At the DFT-LDA level, Sn3O4 in P21/c shows a calculated band gap of 1.8 eV. When Sn3O4 (P21/c) is measured, the band gap is 2.61 eV (nanostructure, diffuse reflectance).
According to DFT (PBEsol), In2Al5P3As4 in R3m has an ε_s of 12.
According to DFT (PBEsol), AuMo2C in #166 (on the lattice of Nb2AuC) has a bulk resistivity at room temperature of 43 μΩ cm.
At the DFT-LDA level, SrBaB2S5 in #1 shows a calculated minimum direct energy gap of 2.444 eV.